Simulation summary

1. Li2FeBr4 in Cmmm: r²SCAN mean atomic volume 23.2 Å³ per atom
2. TlCu2TaS4 in Ama2, #40: r²SCAN mean atomic volume 23.5 Å³ per atom [experiment: volume 23.07 Å³/atom (diffraction)]
3. Cs2CaSnCl6 in Fm-3m, #225: r²SCAN+rVV10 mean atomic volume 32.5 Å³ per atom
4. YRhB2 in Pnma, no spin: r²SCAN mean atomic volume 12.6 Å³ per atom